Calculated properties

| crystal | space group | system | method | remark | result | expt. |
|---|---|---|---|---|---|---|
| delafossite copper aluminum oxide | R-3m | +1.2% (0001) biaxial strain | GGA-PBE | - | atomic volume 10 Å³ per atom | unstrained CuAlO2 (R-3m): volume = 10.04 Å³/atom (diffraction) |
| Hg3SSeTe | P3m1 | using the Cd3SSeTe cell parameters | GGA-PBE | - | nearest-neighbor distance averaged over all atoms 2.660 angstrom; mean Hg-site bond distance (CN = 4) 2.712 angstrom | - |
| silver thallium selenide Ag2TlSe2 | I4/mmm | - | GGA-PBEsol | - | ΔE_f -0.1 eV per atom | - |
| Ge2SiN4 | P2_1/m | -0.8% (010) biaxial strain | GGA-PBE | - | maximum first-shell bond length around germanium 1.868 angstrom; strain perpendicular to the (010) plane 0.378 % | - |
| wurtzite indium nitride | - | +2% (0001) biaxial strain | r²SCAN | - | atomic volume 16 Å³ per atom | unstrained InN (P63mc): volume = 15.39 Å³/atom (diffraction) |
| copper aluminum germanide Cu6AlGe | Pmm2 | -1% (100) biaxial strain | GGA-PBEsol | - | maximum first-shell bond length around copper 2.595 angstrom; strain perpendicular to the (100) plane 0.752 % | - |
| HfZrN2O | Cm | +3% (010) biaxial strain | mBJ | - | conduction-band effective mass 2.27 m_0 | - |
| gallium aluminum phosphide GaAl2P3 | Imm2 | - | r²SCAN | - | theoretical density 2.937 g cm⁻³; nearest-neighbor distance averaged over all atoms 2.366 angstrom; lattice parameter a 3.867 angstrom; unit-cell parameter b 11.60 angstrom; c 5.462 angstrom; mean P-site bond distance (CN = 4) 2.367 angstrom | - |
| ordered Cd0.5Hg0.5S | R3m | - | GGA-PBE | doubtful: it includes the strain energy of another functional's geometry | ΔE_f -0.5 eV per atom | - |
| ZrNbCN | P4mm | P4mm order with 33% unlike pairs | r2SCAN+D3(BJ)-ATM | - | atomic volume 12 Å³ per atom | - |
| Zr3GeO8 | Pmmm | - | rSCAN | doubtful: it includes the strain energy of another functional's geometry | ΔE_f -3.1 eV per atom | - |
| BiYO2Te | I4mm | uniaxial strain ∥ [100]: +0.8% | PBE+D3(BJ) | - | atomic volume 19 Å³ per atom | - |
| intermetallic TiCuAl2 | Imm2 | ε = +4.5% along [010], all other strain components zero | SevenNet-0 (machine-learned potential) | - | energy difference ΔE with respect to the unstrained lattice 11.11 meV per atom; stress along the uniaxial loading direction (positive for tension) 5.085 GPa | - |
| Pb2SeTe | R-3m | - | MS2 | - | atomic volume 31 Å³ per atom | - |
| Sc2AlIn3N6 | C2/m | - | r²SCAN | - | directionally averaged hole effective mass (harmonic mean) 0.495 m_0 | - |
| Sr5Mn4CO13 | Pm | - | PBE+U | - | largest local magnetic moment (spin contribution) 3.870 μ_B | - |
| HfZr2GeO8 | P2/m | - | GGA-PBE | - | ΔE_f -3.0 eV per atom | - |
| ZrGeN2 | P4/mmm | - | MACE-MPA-0 (machine-learned potential) | - | elastic tensor component C44 17.02 GPa; VRH Poisson's ratio 0.354; longitudinal wave speed c_L in a polycrystal 5.773 km s⁻¹; polycrystalline shear wave velocity 2.742 km s⁻¹; Debye temperature from elastic constants 398.3 K | - |
| intermetallic CuAl4 | Ccce | - | MACE-MPA-0 (machine-learned potential) | - | atomic volume 17 Å³ per atom | - |
| C15 ZrV2 | - | -3.6% (001) biaxial strain | r2SCAN+rVV10 | - | DOS within ~0.2 eV of E_F 1.774 states/eV per atom; energy difference ΔE with respect to the unstrained lattice 6.062 meV per atom; mean in-plane stress σ_∥ (positive = tensile) -3.679 GPa | - |
| intermetallic CoNi3Sn4 | R3 | - | r²SCAN | - | electronic density of states at the Fermi level N(E_F) 0.476 states/eV per atom | - |
| Tl2SeBr6 | Fm-3m | - | r²SCAN | doubtful | directionally averaged hole effective mass (harmonic mean) 1.154 m_0 | - |
| nickel oxide | - | two-dimensional crystal | GGA-PBEsol | - | nearest-neighbor distance averaged over all atoms 1.889 angstrom; height difference Δz between the highest and lowest atoms 0.000 angstrom; lattice parameter a 2.671 angstrom; mean Ni-site bond distance (CN = 4) 1.889 angstrom | - |
| intermetallic RuNiAl2 | Pmmm | P4/mmm-ordered, unlike-pair fraction 33% | GGA-PBEsol | - | DOS within ~0.4 eV of E_F 0.380 states/eV per atom; total-energy difference E − E(ordered Cmmm) 22.18 meV per atom | - |